DFT results

| formula | symmetry | theory | result | measured |
|---|---|---|---|---|
| γ-CuI | F-43m | r2SCAN+D4 | m*_DOS,e 0.19 m₀; smallest vertical gap to the next band up among states near the conduction band edge 3.34 eV; effective electron mass mn* in the direction of lowest mass 0.19 m₀; m*e along the heaviest axis 0.19 m₀; interband spacing to the next-higher band at the electron band edge 3.51 eV; density of states effective mass of holes mdh 2.20 m₀ | electron mass = 0.3 m_e (quoted handbook value) |
| Cs2PtS2 | Immm | r2SCAN+rVV10 | net magnetization 0.0 μB/atom | - |
| ScOCl (scandium oxychloride) | Pmmn | an independent-particle absorption spectrum (r2SCAN+rVV10, shifted to HSE06's gap) | birefringence at 589 nm 0.109; index of refraction at 589 nm 1.88; calculated energy of the absorption threshold above the fundamental gap 0.08 eV | - |
| Be₂F₆Zn | C2 | DFT (r2SCAN) | calculated minimum vertical gap between the valence and conduction bands 6.90 eV | - |